Al2(C8H22N2)(PO4)2F2 (P-1): theory against experiment

Volume. Calculations give 9.25 Å³/atom with r²SCAN+D4 and 9.15 Å³/atom with r²SCAN+rVV10. In the lab it is 9.65 Å³/atom (293 K, diffraction).